ScPd2Ga (P4/mmm)
functional: TM
average volume per atom: 16.0 Å3/atom
measured: ScPd2Ga (Fm-3m): volume 15.97 Å³/atom (diffraction)

TaAuCu (P-6m2)
functional: EAM (force field)
G_H: 29.18 GPa
Young's modulus (Voigt–Reuss–Hill average): 81.86 GPa
elastic constant C11: 170.2 GPa
elastic constant C12: 120.8 GPa
elastic constant C13: 98.47 GPa
elastic constant C33: 310.5 GPa